MoW$_2$Al$_6$ (space group C222) | HSE06 hybrid DFT | density of states N(E) averaged over approximately E$_F$ ± 0.2 eV 0.522 states/eV per atom
MgSi$_2$ (space group P4$_2$/mnm) | MGGAC | density of states N(E) averaged over approximately E$_F$ ± 0.2 eV 0.265 states/eV per atom
Zr$_3$TiHf$_2$Ge$_4$ (space group Amm2) | HSE06 hybrid DFT | density of states N(E) averaged over approximately E$_F$ ± 0.2 eV 0.567 states/eV per atom
Sc$_2$GeTe (space group P3m1) | r2SCAN meta-GGA | density of states N(E) averaged over approximately E$_F$ ± 0.2 eV 0.454 states/eV per atom
Ti$_6$In$_2$N (space group P$\bar{3}$m1), at a pressure of 1.5 GPa | DFT (PBEsol) | density of states N(E) averaged over approximately E$_F$ ± 0.2 eV 1.198 states/eV per atom
Ca6AlGaO2 (space group Fm-3m) | MGGAC | density of states N(E) averaged over approximately E$_F$ ± 0.2 eV 0.642 states/eV per atom
USi3 (space group Pm-3m) | PBEsol+SOC | density of states N(E) averaged over approximately E$_F$ ± 0.2 eV 0.893 states/eV per atom
Zr$_3$O (space group R$\bar{3}$c), ε_[11$\bar{2}$0] = +2.25%, uniaxial | DFT-LDA | density of states N(E) averaged over approximately E$_F$ ± 0.2 eV 0.488 states/eV per atom | total energy per atom referenced to zero strain 3.888 meV/atom | tension-positive uniaxial stress 3.194 GPa
Pb$_2$Cd$_2$SeTe$_3$ (space group I4/mmm) | r²SCAN-L | density of states N(E) averaged over approximately E$_F$ ± 0.2 eV 0.234 states/eV per atom
AlB2-type niobium diboride (space group P6/mmm), strained +4.5% in shear between [1$\bar{1}$00] and [11$\bar{2}$0] | mBEEF | density of states N(E) averaged over approximately E$_F$ ± 0.2 eV 0.334 states/eV per atom | mean Fermi speed 8.389 10⁵ m/s | total energy per atom referenced to zero strain 15.06 meV/atom | shear component of the stress tensor 11.67 GPa
SnGe$_3$Pb$_6$ (space group I$\bar{4}$m2) | HSE06 hybrid DFT | density of states N(E) averaged over approximately E$_F$ ± 0.2 eV 0.171 states/eV per atom
cuprous oxide (Cu$_2$O) (space group Fm$\bar{3}$m) | HSE06 hybrid DFT | density of states N(E) averaged over approximately E$_F$ ± 0.2 eV 0.614 states/eV per atom | mean Fermi speed 1.108 10⁵ m/s
MnFe$_3$Al$_4$ (space group P4/mmm) | optPBE-vdW | density of states N(E) averaged over approximately E$_F$ ± 0.2 eV 0.995 states/eV per atom | electron spin polarization in an energy window around E$_F$ -64.67 % | maximum local spin moment 2.224 μB
NbGeO$_4$ (space group I$\bar{4}$), with the lattice vectors of VGeO$_4$ | optB86b-vdW | density of states N(E) averaged over approximately E$_F$ ± 0.2 eV 0.499 states/eV per atom
PuNi$_5$ (space group P6/mmm), +0.5% (0001) biaxial strain | PBEsol+SOC | density of states N(E) averaged over approximately E$_F$ ± 0.2 eV 1.819 states/eV per atom | maximum local spin moment 4.329 μB | maximum absolute local orbital moment 3.088 μB
molybdenum disilicide (MoSi$_2$) (space group P4/mmm), with the lattice vectors of FeSi$_2$ | DFT (PBEsol) | density of states N(E) averaged over approximately E$_F$ ± 0.2 eV 0.654 states/eV per atom | mean Fermi speed 3.831 10⁵ m/s
iron(III) telluride (Fe$_2$Te$_3$) (space group R$\bar{3}$) | MS-B86bl | density of states N(E) averaged over approximately E$_F$ ± 0.2 eV 0.713 states/eV per atom | electron spin polarization in an energy window around E$_F$ -12.01 % | maximum local spin moment 2.539 μB
TiGe3 (space group Cmcm) | WC | density of states N(E) averaged over approximately E$_F$ ± 0.2 eV 0.398 states/eV per atom
RuNi$_2$Cu$_3$ (space group Pm), +2% (010) biaxial strain | HSE06 hybrid DFT | density of states N(E) averaged over approximately E$_F$ ± 0.2 eV 0.494 states/eV per atom
Pd$_2$Ag (space group I4/mmm) | vdW-DF-cx | density of states N(E) averaged over approximately E$_F$ ± 0.2 eV 1.119 states/eV per atom | mean Fermi speed 3.086 10⁵ m/s
VTa$_2$Si$_2$ (space group P4/mbm) | WC | density of states N(E) averaged over approximately E$_F$ ± 0.2 eV 0.721 states/eV per atom
Ni$_7$Ge (space group P$\bar{6}$m2) | HSE06 hybrid DFT | density of states N(E) averaged over approximately E$_F$ ± 0.2 eV 0.261 states/eV per atom | electron spin polarization in an energy window around E$_F$ -11.74 % | maximum local spin moment 1.020 μB
Nb$_2$CO$_2$ (space group R$\bar{3}$m) | BEEF-vdW | density of states N(E) averaged over approximately E$_F$ ± 0.2 eV 0.200 states/eV per atom
Mo$_2$CrRuN$_4$ (space group P$\bar{3}$m1) | BLYP | density of states N(E) averaged over approximately E$_F$ ± 0.2 eV 0.797 states/eV per atom
TaV$_2$N$_3$ (space group R32) | HSE06 hybrid DFT | density of states N(E) averaged over approximately E$_F$ ± 0.2 eV 0.041 states/eV per atom | Hill shear modulus 270.0 GPa | VRH Young's modulus 651.7 GPa | elastic tensor component C$_{11}$ 675.1 GPa | elastic tensor component C$_{12}$ 229.8 GPa | elastic tensor component C$_{13}$ 141.2 GPa
niobium disilicide (NbSi$_2$) (space group Cmcm) | DFT (PBEsol) | density of states N(E) averaged over approximately E$_F$ ± 0.2 eV 0.424 states/eV per atom | Hill shear modulus 88.40 GPa | VRH Young's modulus 225.4 GPa | VRH Poisson's ratio 0.275 | speed of sound (longitudinal, polycrystalline) 7.138 km s⁻¹ | transverse sound velocity v$_t$ of the polycrystalline aggregate 3.976 km s⁻¹ [measured: NbSi2 (P6222): shear modulus 153.2 GPa (single crystal, resonant ultrasound spectroscopy), Young's modulus 362 GPa, Poisson's ratio 0.183 (single crystal, resonant ultrasound spectroscopy)]
SrCa$_3$Ir$_2$Ag$_2$N$_2$ (space group Fmmm) | WC | density of states N(E) averaged over approximately E$_F$ ± 0.2 eV 0.422 states/eV per atom
LaPd4Al3 (space group C2/m) | r2SCAN meta-GGA | density of states N(E) averaged over approximately E$_F$ ± 0.2 eV 0.453 states/eV per atom
InAlPSb (space group P2$_1$/m), +1% (001) biaxial strain | DFT (PBEsol) | density of states N(E) averaged over approximately E$_F$ ± 0.2 eV 0.303 states/eV per atom | total energy per atom referenced to zero strain 1.701 meV/atom | average of the two in-plane principal stresses (tension taken as positive) 1.080 GPa
Sc$_2$Ru$_6$C (space group Fm$\bar{3}$m) | r2SCAN meta-GGA | density of states N(E) averaged over approximately E$_F$ ± 0.2 eV 1.287 states/eV per atom
Hf3SSe2Te3 (space group P3m1) | r²SCAN+rVV10 | density of states N(E) averaged over approximately E$_F$ ± 0.2 eV 0.169 states/eV per atom
HfRu5Al4 (space group P4/mmm), at 5 GPa | LAK | density of states N(E) averaged over approximately E$_F$ ± 0.2 eV 0.671 states/eV per atom